AM05 run on bct elemental tin in I4/mmm, #139, -1.2% uniaxial strain along [100] finished: V/N = 26.1 Å^3/atom; vs experiment: unstrained Sn (I4/mmm): volume = 29.51 Å³/atom (diffraction)
GGA-PBEsol run on tetragonal CsPbBr2I in P4/mmm, #123, +0.8% biaxial strain in the (100) plane finished: V/N = 44.1 Å^3/atom
PET-OMat-S (machine-learned potential) run on tetragonal VWO5 in I4mm, #107 finished: V/N = 17.5 Å^3/atom
GGA-PBE run on hexagonal CaAgAs in P-62m, #189, -1.6% biaxial strain in the (0001) plane finished: V/N = 21.4 Å^3/atom; vs experiment: unstrained CaAgAs (P-62m): volume = 21.32 Å³/atom (diffraction)
r2SCAN meta-GGA run on tetragonal TaCo2Al in P4/mmm, #123 finished: V/N = 12.6 Å^3/atom
r2SCAN meta-GGA run on CsSnBrI2 perovskite in P4/mmm finished: V/N = 45.7 Å^3/atom
GGA-PBEsol run on orthorhombic PtAgCuAl in Pmmm, #47 finished: V/N = 14.2 Å^3/atom
PET-OMAD-S (machine-learned potential) run on orthorhombic In3AlPSb3 in Pmm2, #25 finished: V/N = 30.7 Å^3/atom